tetragonal MnCo$_2$AlC (space group P4/mmm, tetragonal) was studied in r2SCAN, where its mean atomic volume equals 10.6 Å³ per atom.
Within r2SCAN+U, triclinic AlTiW$_2$O$_8$ (space group P$\bar{1}$, triclinic) is found to have a mean atomic volume of 10.5 Å³ per atom.
rhombohedral Ru$_3$Se$_8$ (space group R$\bar{3}$, rhombohedral) was studied in r2SCAN, where its mean atomic volume equals 19.8 Å³ per atom.
orthorhombic C$_5$H$_9$O$_4$PS (space group Pna2$_1$, orthorhombic) was studied in r2SCAN+rVV10, where its mean atomic volume equals 9.3 Å³ per atom. As measured, it has a volume of 10.00 Å³/atom (292 K, diffraction).